Nb2CSi [Pmm2] | WC | density of states within about 0.2 eV of the Fermi energy: 0.734 states/eV per atom | average vF: 2.512 10⁵ m/s
PbSnS₂ [Pmc2₁, no. 26] | rVV10 | lattice constant a: 4.152 Å | b: 4.369 Å | length of lattice vector c: 11.70 Å | density: 6.105 g/cc | average nearest-neighbor distance ⟨dNN⟩: 2.704 Å; vs observed: PbSnS2 (teallite, Pnma): density 6.36 g/cm³
PtPbS [Pca21] | LDA | density of states within about 0.4 eV of the Fermi energy: 0.184 states/eV per atom
TiSn₂S₃Se₃ [R3, no. 146] | OFR2 | theoretical band gap: 0.2 eV
Sr₆Te₂S₃Se [C2, no. 5] | GGA-PBEsol | B0: 44 GPa
PdNiCuAl [I4̄m2, no. 119] | r²SCAN | ΔHf: -0.5 eV atom⁻¹
TaNbAgCl12 [P1] | r2SCAN+D3(BJ) | ΔHf: -1.4 eV atom⁻¹
ordered Hf₀.₂₅Zr₀.₅Ti₀.₂₅O₂ [P4̄2m, no. 111], (100)-plane biaxial strain: +0.5% | r²SCAN | lowest optical phonon frequency at Γ (imaginary shown as negative): 112.0 cm-1 | mean electronic dielectric constant ε∞: 5.240 | directionally averaged long-wavelength refractive index: 2.289
YZrIn₂ [Fm3̄m, no. 225] | GGA-PBEsol | density of states within about 0.2 eV of the Fermi energy: 1.229 states/eV per atom | average vF: 2.807 10⁵ m/s | intraband plasma frequency ωp (isotropic average): 4.283 eV | bulk resistivity × MFP, directional mean: 11.49 10⁻¹⁶ Ω m²
Co₃N (tricobalt nitride) [P6₃22, no. 182] | rMS-RPBEl | volume: 10 Å³/atom
MgAs₂O₆ [P3̄1m, no. 162] | rMGGAC (remark: doubtful) | hole effective mass mh* harmonically averaged over directions: 3.241 m_e
Ta₃Si [Pm3̄m, no. 221] | GGA-PBEsol | ΔHf: -0.2 eV atom⁻¹; vs observed: Ta3Si (P42/n): formation enthalpy -36.9 kcal/mol (298 K)
HfIrCuIn [F-43m] | PET-OMAD-S (machine-learned potential) | volume: 16 Å³/atom
TiZr₂N [Immm, no. 71] | optPBE-vdW | ΔHf: -1.0 eV atom⁻¹
IrCu [R-3m] | PET-OMAD-S (machine-learned potential) | lowest optical phonon frequency at Γ (imaginary shown as negative): 131.8 cm-1
ordered CdS₀.₂₅Se₀.₂₅Te₀.₅ [Cm, no. 8] | GGA-PBEsol (remark: without LO-TO splitting) | highest phonon wavenumber at q = 0 (without LO–TO splitting): 261 cm-1
NbPdGa [I4mm, no. 107] | GGA-PBEsol | density of states within about 0.2 eV of the Fermi energy: 0.390 states/eV per atom | average vF: 5.029 10⁵ m/s | VRH shear modulus G: 76.90 GPa | VRH Young's modulus: 202.9 GPa | elastic stiffness constant C11: 278.9 GPa | elastic stiffness constant C12: 124.5 GPa
YRhIn2 [Cmcm] | LDA | density of states within about 0.2 eV of the Fermi energy: 0.530 states/eV per atom
ordered In₀.₅Al₀.₅P₀.₂₅As₀.₇₅ [R3m, no. 160], sheared by +1.12% between the [11̄00] and [112̄0] axes | r²SCAN (remark: without LO-TO splitting) | highest phonon wavenumber at q = 0 (without LO–TO splitting): 373 cm-1
CdMgPtSb [F4̄3m, no. 216] | N12 | density of states within about 0.2 eV of the Fermi energy: 0.540 states/eV per atom | average vF: 6.650 10⁵ m/s
ordered Sn₀.₂₅Si₀.₇₅ [P3m1, no. 156], at 4 GPa | AM05 | volume: 22 Å³/atom
BS (boron monosulfide) [Fmm2, no. 42] | vdW-DF3-opt2 (remark: without LO-TO splitting) | highest phonon wavenumber at q = 0 (without LO–TO splitting): 999 cm-1; vs observed: BS (rhombohedral, gamma-GaS type, R-3m): highest zone-centre phonon 1047 cm⁻¹ (powder, 300 K, Raman spectroscopy)
NiAs-type AlP [P63/mmc], at 8 GPa | GFN1-xTB (tight binding) | lowest optical phonon frequency at Γ (imaginary shown as negative): 189.0 cm-1
Y4Ir2AgAuC2 [I4/mmm] | PET-OMat-S (machine-learned potential) | B0: 115 GPa